First-principles data

* Fe7Cr6 (R-3m): rMS-RPBEl (remark: doubtful) total magnetic moment per atom 0.26 μ_B/atom
* iron diboride (P6/mmm): DFT (PBEsol) total magnetic moment per atom 0.20 μ_B/atom
* HfTa2TiO8 (P2/m): DFT (PBEsol) total magnetic moment per atom 0.11 μ_B/atom
* LaGdNi4Ga2 (P-6m2): r2SCAN meta-GGA total magnetic moment per atom 0.90 μ_B/atom
* wolframite-type NiMoO4 (P2/c), -3% biaxial strain in the (001) plane: PBEsol+U total magnetic moment per atom 0.33 μ_B/atom
* Mn2CoGe (P4/mmm), +3% (001) biaxial strain, out-of-plane dimension fixed: rVV10 total magnetic moment per atom 1.39 μ_B/atom; vs experiment: unstrained Mn2CoGe (F-43m): saturation moment per atom = 0.7475 μB (polycrystal, 5 K, SQUID)
* DyGaH4F2 (I4/mmm): PBEsol+SOC total magnetic moment per atom 0.60 μ_B/atom
* Ru2CoNi4 (Imm2): HSE06 hybrid DFT total magnetic moment per atom 1.19 μ_B/atom
* PrNiSi (P4/nmm): HISS total magnetic moment per atom 0.82 μ_B/atom
* Fe2AgGa3 (P4/mmm), at the lattice parameters of Fe2AgAl3: r2SCAN meta-GGA total magnetic moment per atom 0.62 μ_B/atom
* FeRh3Al2 (P4/mmm), -0.8% biaxial strain in the (001) plane: rSCAN total magnetic moment per atom 0.74 μ_B/atom
* Co4PdCu (P-6), under uniaxial strain of +1.6% in the [11-20] direction: r2SCAN meta-GGA total magnetic moment per atom 1.28 μ_B/atom
* Mn4Pt5 (I4/mmm): DFT (PBEsol) (remark: not the ground state) total magnetic moment per atom 1.79 μ_B/atom
* Fe5Ge (P-3m1): DFT (PBEsol) total magnetic moment per atom 1.65 μ_B/atom
* CrPt4Ag3 (I4/mmm): BEEF-vdW total magnetic moment per atom 0.40 μ_B/atom
* AlB2-type plutonium diboride (P6/mmm), [0001] axis strained by +3%, remaining dimensions unchanged: v2-sregTM (remark: not the ground state) total magnetic moment per atom 1.29 μ_B/atom
* MnIrO4 (P2/m), ε_biax = -1% in the (100) plane: r2SCAN+rVV10 (remark: doubtful) total magnetic moment per atom 0.34 μ_B/atom
* CaCrRh2 (P4/mmm), at p = 9 GPa: PBEsol+SOC total magnetic moment per atom 0.49 μ_B/atom
* Mn4PAs3 (Pm), under uniaxial strain of +1.2% in the [001] direction: DFT (PBEsol) total magnetic moment per atom 0.76 μ_B/atom
* Cs2FeF5 (P4/mmm): LDA+U total magnetic moment per atom 0.00 μ_B/atom
* Mn13Fe3 (Amm2), -2.4% biaxial strain in the (100) plane: DFT (PBEsol) (remark: doubtful) total magnetic moment per atom 0.05 μ_B/atom
* Rh2Co3 (I4/mmm): WC total magnetic moment per atom 1.10 μ_B/atom
* PdPtFeTe6 (P312): MS-B86bl total magnetic moment per atom 0.00 μ_B/atom
* Mn2ClI5 (Amm2): optPBE-vdW total magnetic moment per atom 1.00 μ_B/atom